Within r²SCAN, NaBaCdBi (P4/nmm, tetragonal) is found to have a lowest q = 0 optical phonon frequency ν_opt (minus sign if imaginary) of 21.23 1/cm.
Within PET-MAD-S 1.6 (machine-learned potential), CaZnSSe (R3m, rhombohedral) is found to have a lowest q = 0 optical phonon frequency ν_opt (minus sign if imaginary) of 41.87 1/cm.
PtRh3Al4 (Im-3m, cubic) was studied in MACE-MPA-0 (machine-learned potential) (remark: doubtful: the cell is unstable against strain in DFT), where its bulk modulus B0 equals 195 GPa.
Experiment gives CN6O (Pnma) at ambient pressure a volume of 13.58 Å³/atom (150 K, diffraction). CN6O (Pnma, orthorhombic) (external pressure of 1 GPa) was studied in PET-MAD-S 1.6+D3(BJ) (machine-learned potential), where its mean atomic volume equals 12 Å3/atom.
Within GGA-PBEsol, SbAl4PAs4 (R3m, rhombohedral) is found to have a density of states within about 0.2 eV of the Fermi energy of 0.329 states/eV per atom.
Within HSE, Ta4Co5P5 (I-4) (at 4 GPa) is found to have a lattice parameter a of 8.536 Å, a length of lattice vector c of 5.448 Å, a theoretical density of 9.815 g/cm³, a mean distance to the closest neighbouring atom of 2.321 Å and an average distance from the Co site to the atoms in its nearest-neighbour shell of 2.340 Å.
Within EAM (force field), CoCu2Al4 (C2/m, monoclinic) (biaxial ε∥ = +3%, (001) plane) (remark: doubtful: it relaxed to a cell whose proportions differ from the given one's by over 8%) is found to have a mean atomic volume of 15 Å3/atom.
Within LDA, MnCoGe (I4mm, tetragonal) is found to have an orbital contribution to the magnetic moment of the most magnetic element of 0.029 μB.
Ca2OsBiO6 (R-3, rhombohedral) (biaxial ε∥ = -1%, (0001) plane) was studied in r²SCAN, where its net spin moment equals 0.3 μB per atom.
Hf4ZnIn3 (I4/mmm, tetragonal) was studied in PET-OMat-S (machine-learned potential) (remark: without LO-TO splitting), where its ω_max(Γ) equals 171 1/cm.
Within GGA-PBEsol, In3S4 (Cmmm, orthorhombic) is found to have a lowest q = 0 optical phonon frequency ν_opt (minus sign if imaginary) of 52.40 1/cm.
Within GGA-PBEsol, V5MoRu4 (P4/mmm) (remark: without LO-TO splitting) is found to have an ω_max(Γ) of 302 1/cm.